Simulation summary

* Ni1 Pd1 Te4 in P2/m, +3% biaxial strain in the (001) plane: LDA N(E) within ~0.2 eV of EF 0.509 states/eV per atom
* Ru in Fm-3m: PBE N(E) within ~0.2 eV of EF 1.111 states/eV per atom, Fermi-surface average of vF 6.655 10⁵ m/s, VRH shear modulus G 183.0 GPa, VRH-averaged elastic modulus E 458.1 GPa, single-crystal elastic constant C11 468.8 GPa, single-crystal elastic constant C12 226.9 GPa [experiment: Ru (P63/mmc): shear modulus 172.7 GPa; Ru (hcp, P63/mmc): Young's modulus 414 GPa (293 K, static)]
* In3AlP3As in Amm2, at 3 GPa: PBE N(E) within ~0.2 eV of EF 0.490 states/eV per atom
* Al1 Ga1 In2 Se6 in R3, +1% uniaxial strain along [0001]: PBE (remark: doubtful) N(E) within ~0.2 eV of EF 0.019 states/eV per atom
* La2AgZnSb4 in P-4m2: RPBE N(E) within ~0.2 eV of EF 0.203 states/eV per atom
* osmium (Os) in P63/mmc, +2% biaxial strain in the (11-20) plane: PBEsol N(E) within ~0.2 eV of EF 0.623 states/eV per atom, Fermi-surface average of vF 7.697 10⁵ m/s, E(ε) − E(0) 31.37 meV/atom, mean in-plane normal stress in the tension-positive convention 17.39 GPa
* Cu1 In2 Ni3 in P-6m2: PBEsol N(E) within ~0.2 eV of EF 0.497 states/eV per atom
* Cu2 Ga1 Mn1 Se4 in I-4: PBEsol N(E) within ~0.2 eV of EF 0.315 states/eV per atom, DOS spin polarization near EF 99.90 %, largest atomic spin magnetic moment 3.816 μB
* Al1 Zn1 in Fd-3m: r2SCAN N(E) within ~0.2 eV of EF 0.339 states/eV per atom, Fermi-surface average of vF 13.61 10⁵ m/s
* Co1 Pt1 Se2 in R-3m: rSCAN N(E) within ~0.2 eV of EF 0.702 states/eV per atom, Fermi-surface average of vF 3.151 10⁵ m/s
* selenium (Se) in Pbam: r2SCAN+D3(BJ) N(E) within ~0.2 eV of EF 0.452 states/eV per atom
* cubic SrNbO3: PBE (remark: doubtful) N(E) within ~0.2 eV of EF 0.237 states/eV per atom
* Hf1 Mo1 Si6 V1 in P2: PBE N(E) within ~0.2 eV of EF 0.352 states/eV per atom
* delta1-molybdenum mononitride: PBEsol N(E) within ~0.2 eV of EF 0.533 states/eV per atom, Fermi-surface average of vF 6.389 10⁵ m/s
* Heusler Ni2MnSn in Fm-3m: PBEsol N(E) within ~0.2 eV of EF 0.660 states/eV per atom, Fermi-surface average of vF 4.401 10⁵ m/s, DOS spin polarization near EF -27.68 %, VRH shear modulus G 40.02 GPa, VRH-averaged elastic modulus E 111.0 GPa, single-crystal elastic constant C11 175.6 GPa
* Al3 N2 Sb1 in P3m1: PBEsol (remark: doubtful) N(E) within ~0.2 eV of EF 0.169 states/eV per atom
* Co1 Fe3 in P4/mmm: PBE N(E) within ~0.2 eV of EF 0.563 states/eV per atom, Fermi-surface average of vF 3.634 10⁵ m/s, DOS spin polarization near EF -10.27 %, largest atomic spin magnetic moment 2.605 μB
* TaWAl4 in Cmmm, on the lattice of TaWSi4: RPBE N(E) within ~0.2 eV of EF 0.879 states/eV per atom
* Heusler Ni2ZnGe, at 6 GPa: PBE N(E) within ~0.2 eV of EF 0.481 states/eV per atom, Fermi-surface average of vF 6.316 10⁵ m/s
* C2 Hf1 Ta1 in P4/mmm, on the lattice of TaNbC2: PBE N(E) within ~0.2 eV of EF 0.257 states/eV per atom, Fermi-surface average of vF 8.203 10⁵ m/s
* ordered ReO3-type FeZrF6: MS2 N(E) within ~0.2 eV of EF 0.786 states/eV per atom, DOS spin polarization near EF -100 %, largest atomic spin magnetic moment 3.645 μB
* As2 Mo1 Nb1 in Pmm2: PBE N(E) within ~0.2 eV of EF 0.426 states/eV per atom, Fermi-surface average of vF 4.004 10⁵ m/s
* L10 FePd in P4/mmm: PBEsol N(E) within ~0.2 eV of EF 0.635 states/eV per atom, Fermi-surface average of vF 4.758 10⁵ m/s, DOS spin polarization near EF -56.69 %, largest atomic spin magnetic moment 2.866 μB [experiment: ordered moment 3.01 μB (for Fe, extrapolated from room temperature to 0 K, by neutron diffraction)]
* CsCl-type AuZn, +2% biaxial strain in the (001) plane, other dimensions held: AM05 N(E) within ~0.2 eV of EF 0.237 states/eV per atom, Fermi-surface average of vF 14.80 10⁵ m/s, E(ε) − E(0) 10.61 meV/atom, mean in-plane normal stress in the tension-positive convention 5.136 GPa